DFT results

r2SCAN meta-GGA predicts that Li2BaGe (space group Pmmn) has a magnetic moment of 0.00 μB per atom.

r2SCAN meta-GGA gives LuPt2 (space group Fd-3m) a width of the hyperbolic range of photon energy of 0.00 eV, a chroma C* of 11, a lightness L* of 81, a redness a* of -6, a yellowness b* of -9 and a least plasma energy over polarisations of 4.09 eV.

r2SCAN+U gives NaCoO2 (space group I-42d) a magnetic moment of 0.00 μB per atom.

vdW-DF3-opt2 gives SrGe2As2 (space group R-3m) a density of 5.28 g/cm³ and a states at Fermi level of 0.03 per eV per atom.

r2SCAN meta-GGA predicts that CaPd3Tl2 (space group P6mm) has a magnetic moment of 0.00 μB per atom.

r2SCAN meta-GGA predicts that HfTiO4 (space group P2_1/c) has a shear modulus of 75 GPa and a Young's modulus of 197 GPa.

r2SCAN+rVV10 gives La2RhIn (space group Fm-3m) a calculated band gap of 0.00 eV.

r2SCAN+D4 predicts that Ga(NO2)(NO3)4 (space group C2) has a formation energy of -0.44 eV per atom.

r2SCAN+rVV10 gives RaPb2Cl6 (space group P-3m1) a formation energy of -1.93 eV per atom.

r2SCAN+rVV10 gives Sr2SiP4 (space group I-42d) an electron effective mass of 0.89 electron masses.

r2SCAN meta-GGA predicts that TiH (space group P6_3/mmc) has a volume of 9.3 Å³ per atom.

r2SCAN meta-GGA predicts that Na5AsS4F2 (space group Amm2) (remark: without LO-TO splitting) has a highest zone-center phonon of 413 cm⁻¹.

r2SCAN+rVV10 gives Li2PdAt6 (space group P-31m) a volume of 34.8 Å³ per atom.

As measured, MoS2 (P63/mmc) has a hole mass of 0.8 m_e (2H, in the basal plane, 20 K, ARPES). r2SCAN+D4 gives 2H-MoS2 a holes' least distance to the next band, among the states near their edge of 0.52 eV, a hole mass in the lightest direction of 0.72 mₑ, a hole mass in the heaviest direction of 0.88 mₑ, a holes' distance to the next band at their edge of 1.09 eV and a mean hole mass within the layers of 0.72 mₑ.

DFT (PBEsol) predicts that CsK2TbCl6 (space group R3) has a formation energy of -2.19 eV per atom.

a learned potential, at 300 K with vibrations, on a structure that the potential relaxed and DFT didn't predicts that W3Pt (space group P2_1/m) has a volume at 300 K with vibrations by a learned potential of 15.55 Å³ per atom.